Within PBEsol, HfTi3O8 (No. 115) is found to have a length of lattice vector a of 3.827 angstrom, a cell parameter along the c axis of 9.793 angstrom, a crystal density of 5.212 g cm⁻³, a mean nearest-neighbour distance of 1.961 angstrom, a minimum distance from Hf to its nearest neighbors of 1.998 angstrom and a distance from Hf to its farthest first-shell neighbor of 2.152 angstrom.

Within PBE+D3(BJ), ZrVS2Se2 (No. 6) (uniaxially strained by +2% along [001]) is found to have a length of lattice vector a of 5.728 angstrom, a length of lattice vector b of 3.465 angstrom, a cell parameter along the c axis of 6.151 angstrom, a crystal density of 4.954 g cm⁻³, a mean nearest-neighbour distance of 2.462 angstrom and a minimum distance from Se to its nearest neighbors of 2.534 angstrom.

Sc2LuAlO6 (No. 187) (uniaxially strained by +3% along [0001]) was studied in PBEsol, where its length of lattice vector a equals 3.399 angstrom, its cell parameter along the c axis equals 12.09 angstrom, its crystal density equals 5.327 g cm⁻³, its mean nearest-neighbour distance equals 2.017 angstrom, its minimum distance from Al to its nearest neighbors equals 1.841 angstrom and its distance from Al to its farthest first-shell neighbor equals 1.962 angstrom.

Within r2SCAN, Sc4InN5 (No. 166) is found to have a length of lattice vector a of 3.219 angstrom, a cell parameter along the c axis of 39.15 angstrom, a crystal density of 5.170 g cm⁻³, a mean nearest-neighbour distance of 2.261 angstrom, a minimum distance from In to its nearest neighbors of 2.311 angstrom and a distance from In to its farthest first-shell neighbor of 2.311 angstrom.

HfTa4C5 (C2/m) was studied in PBEsol, where its length of lattice vector a equals 10.49 angstrom, its length of lattice vector b equals 3.161 angstrom, its cell parameter along the c axis equals 7.747 angstrom, its crystal density equals 14.30 g cm⁻³, its mean nearest-neighbour distance equals 2.221 angstrom and its conventional-cell β equals 119.5 degrees.

Within r2SCAN+D3(BJ), ZrSn2S6 (C2/m) (-1.5% biaxial strain in the (001) plane) is found to have a length of lattice vector a of 18.85 angstrom, a length of lattice vector b of 3.602 angstrom, a cell parameter along the c axis of 5.984 angstrom, a crystal density of 4.260 g cm⁻³, a mean nearest-neighbour distance of 2.546 angstrom and a minimum distance from S to its nearest neighbors of 2.542 angstrom.

Pt4CuAl10 (No. 139) (uniaxially strained by +2.4% along [110]) was studied in PBE, where its length of lattice vector a equals 4.206 angstrom, its cell parameter along the c axis equals 29.45 angstrom, its crystal density equals 7.103 g cm⁻³, its mean nearest-neighbour distance equals 2.562 angstrom, its minimum distance from Pt to its nearest neighbors equals 2.568 angstrom and its distance from Pt to its farthest first-shell neighbor equals 2.580 angstrom.

TaTi3Si3Ge (No. 6) was studied in PBEsol, where its length of lattice vector a equals 4.417 angstrom, its length of lattice vector b equals 3.580 angstrom, its cell parameter along the c axis equals 7.517 angstrom, its crystal density equals 6.725 g cm⁻³, its mean nearest-neighbour distance equals 2.575 angstrom and its conventional-cell β equals 90.09 degrees.

SrLi4CTe (R3m) (at 6 GPa) was studied in PBE, where its length of lattice vector a equals 4.068 angstrom, its cell parameter along the c axis equals 23.06 angstrom, its crystal density equals 3.842 g cm⁻³, its mean nearest-neighbour distance equals 2.360 angstrom, its minimum distance from Sr to its nearest neighbors equals 2.641 angstrom and its distance from Sr to its farthest first-shell neighbor equals 3.304 angstrom.

Within PBEsol, GeSi9 (No. 119) is found to have a length of lattice vector a of 3.859 angstrom, a cell parameter along the c axis of 27.27 angstrom, a crystal density of 2.662 g cm⁻³ and a mean nearest-neighbour distance of 2.359 angstrom.

Mn2Fe3Ni5 (P2/m) was studied in PBE, where its length of lattice vector a equals 6.240 angstrom, its length of lattice vector b equals 2.598 angstrom, its cell parameter along the c axis equals 7.436 angstrom, its crystal density equals 8.093 g cm⁻³, its mean nearest-neighbour distance equals 2.506 angstrom and its conventional-cell β equals 103.7 degrees.

Within PBEsol, SiSn (No. 69) is found to have a length of lattice vector a of 4.131 angstrom, a length of lattice vector b of 9.953 angstrom, a cell parameter along the c axis of 10.99 angstrom, a crystal density of 4.316 g cm⁻³, a mean nearest-neighbour distance of 2.513 angstrom and a minimum distance from Sn to its nearest neighbors of 2.615 angstrom.

NaLaFeTaO6 (F-43m) was studied in PBEsol (remark: doubtful), where its length of lattice vector a equals 7.840 angstrom, its mean nearest-neighbour distance equals 2.120 angstrom, its minimum distance from Na to its nearest neighbors equals 2.772 angstrom and its distance from Na to its farthest first-shell neighbor equals 2.772 angstrom.

Y2InGaO6 (No. 187) was studied in PBE, where its length of lattice vector a equals 3.628 angstrom, its cell parameter along the c axis equals 11.97 angstrom, its crystal density equals 5.576 g cm⁻³ and its mean nearest-neighbour distance equals 2.084 angstrom.

Within r2SCAN, HfTiO4 (P2/c) is found to have a length of lattice vector a of 4.879 angstrom, a length of lattice vector b of 5.157 angstrom, a cell parameter along the c axis of 5.007 angstrom, a crystal density of 7.710 g cm⁻³, a mean nearest-neighbour distance of 1.924 angstrom and a conventional-cell β of 96.91 degrees. Experiment gives HfTiO4 (Pbcn) a density of 7.21 g/cm³.

Li8GeO6 (No. 185) was studied in PBEsol, where its length of lattice vector a equals 5.481 angstrom, its cell parameter along the c axis equals 10.71 angstrom, its crystal density equals 2.673 g cm⁻³, its mean nearest-neighbour distance equals 1.882 angstrom, its minimum distance from Ge to its nearest neighbors equals 1.760 angstrom and its distance from Ge to its farthest first-shell neighbor equals 1.804 angstrom. In the lab, Li8GeO6 (P63cm) shows a = 5.501, c = 10.722 Å (diffraction).

Within r2SCAN, HfTi2IrSi4 (Pm) (+1.2% biaxial strain in the (001) plane) is found to have a length of lattice vector a of 5.045 angstrom, a length of lattice vector b of 3.822 angstrom, a cell parameter along the c axis of 6.266 angstrom, a crystal density of 7.956 g cm⁻³, a mean nearest-neighbour distance of 2.518 angstrom and a minimum distance from Hf to its nearest neighbors of 2.650 angstrom.

Within PBEsol, YNi2Si2 (I4/mmm) (-1% uniaxial strain along [001]) is found to have a length of lattice vector a of 3.940 angstrom, a cell parameter along the c axis of 9.348 angstrom, a crystal density of 6.008 g cm⁻³, a mean nearest-neighbour distance of 2.427 angstrom, a minimum distance from Y to its nearest neighbors of 3.032 angstrom and a distance from Y to its farthest first-shell neighbor of 3.056 angstrom. Experimentally, unstrained YNi2Si2 (I4/mmm) has a = 3.955, c = 9.568 Å (powder, X-ray diffraction).

Sn4Ge7Si (No. 156) ((0001)-plane biaxial strain: -0.8%) was studied in LDA, where its length of lattice vector a equals 4.100 angstrom, its cell parameter along the c axis equals 20.76 angstrom, its crystal density equals 5.557 g cm⁻³, its mean nearest-neighbour distance equals 2.511 angstrom, its minimum distance from Sn to its nearest neighbors equals 2.557 angstrom and its distance from Sn to its farthest first-shell neighbor equals 2.700 angstrom.

Gd3Ni4Si2P2 (No. 71) was studied in PBE+U, where its length of lattice vector a equals 3.946 angstrom, its length of lattice vector b equals 3.969 angstrom and its cell parameter along the c axis equals 23.08 angstrom.

Within PBEsol, 2H-InAs ((0001)-plane biaxial strain: -2%) is found to have a length of lattice vector a of 4.210 angstrom, a cell parameter along the c axis of 7.142 angstrom, a crystal density of 5.748 g cm⁻³, a mean nearest-neighbour distance of 2.605 angstrom, a minimum distance from As to its nearest neighbors of 2.605 angstrom and a distance from As to its farthest first-shell neighbor of 2.633 angstrom. Experimentally, unstrained InAs (phase not stated) has a density of 5.67 g/cm³ (single crystal, 4 K). Experimentally, unstrained InAs (wurtzite, P63mc) has a = 4.274 Å.

ZnSiN2 (No. 156) (under an applied pressure of 3 GPa) was studied in PBE, where its length of lattice vector a equals 3.058 angstrom, its cell parameter along the c axis equals 5.238 angstrom, its crystal density equals 4.756 g cm⁻³, its mean nearest-neighbour distance equals 1.788 angstrom, its minimum distance from Zn to its nearest neighbors equals 1.948 angstrom and its distance from Zn to its farthest first-shell neighbor equals 2.095 angstrom.

Sn2Si6C7Ge (No. 156) ((0001)-plane biaxial strain: +1.6%) was studied in PBE, where its length of lattice vector a equals 3.339 angstrom, its cell parameter along the c axis equals 22.11 angstrom, its crystal density equals 4.376 g cm⁻³, its mean nearest-neighbour distance equals 1.978 angstrom, its minimum distance from Ge to its nearest neighbors equals 2.292 angstrom and its distance from Ge to its farthest first-shell neighbor equals 2.409 angstrom.

Within PBEsol, PtInSn (No. 216) is found to have a length of lattice vector a of 6.403 angstrom, a crystal density of 10.84 g cm⁻³, a mean nearest-neighbour distance of 2.773 angstrom, a minimum distance from In to its nearest neighbors of 2.773 angstrom and a distance from In to its farthest first-shell neighbor of 2.773 angstrom.

BaCa2F6 (No. 164) ((0001)-plane biaxial strain: +0.8%) was studied in PBEsol, where its length of lattice vector a equals 4.075 angstrom, its cell parameter along the c axis equals 19.47 angstrom, its crystal density equals 3.932 g cm⁻³, its mean nearest-neighbour distance equals 2.368 angstrom, its minimum distance from F to its nearest neighbors equals 2.274 angstrom and its distance from F to its farthest first-shell neighbor equals 3.166 angstrom.

Within PBEsol, CsRbNiF6 (No. 216) is found to have a length of lattice vector a of 8.662 angstrom, a crystal density of 3.997 g cm⁻³ and a mean nearest-neighbour distance of 2.078 angstrom.

SnSTe (No. 156) (under an applied pressure of 4 GPa) was studied in PBE+D3(BJ), where its length of lattice vector a equals 3.821 angstrom, its cell parameter along the c axis equals 22.80 angstrom, its crystal density equals 6.416 g cm⁻³, its mean nearest-neighbour distance equals 2.742 angstrom, its minimum distance from Te to its nearest neighbors equals 2.887 angstrom and its distance from Te to its farthest first-shell neighbor equals 2.929 angstrom.

LiPd2FeO4 (No. 12) ((010)-plane biaxial strain: +3%) was studied in PBE, where its length of lattice vector a equals 12.40 angstrom, its length of lattice vector b equals 2.768 angstrom, its cell parameter along the c axis equals 5.207 angstrom, its crystal density equals 6.352 g cm⁻³, its mean nearest-neighbour distance equals 1.935 angstrom and its minimum distance from O to its nearest neighbors equals 1.877 angstrom.

AgCuS (No. 63) was studied in r2SCAN, where its length of lattice vector a equals 3.936 angstrom, its length of lattice vector b equals 6.764 angstrom, its cell parameter along the c axis equals 8.256 angstrom, its crystal density equals 6.149 g cm⁻³, its mean nearest-neighbour distance equals 2.317 angstrom and its minimum distance from Cu to its nearest neighbors equals 2.256 angstrom. As measured, it has a = 4.06, b = 6.66, c = 7.99 Å (diffraction, on the paper's own axes) and a density of 6.26 g/cm³ (stromeyerite).

Ca2Cr6P5 (No. 139) was studied in PBE, where its length of lattice vector a equals 3.920 angstrom and its cell parameter along the c axis equals 26.14 angstrom.

LiNi6Ge4 (R-3m) was studied in PBE, where its length of lattice vector a equals 5.006 angstrom and its cell parameter along the c axis equals 19.18 angstrom.

Within PBE, Sc3InAlN5 (No. 160) is found to have a length of lattice vector a of 3.178 angstrom, a cell parameter along the c axis of 38.51 angstrom, a crystal density of 5.127 g cm⁻³, a mean nearest-neighbour distance of 2.220 angstrom, a minimum distance from Sc to its nearest neighbors of 2.228 angstrom and a distance from Sc to its farthest first-shell neighbor of 2.256 angstrom.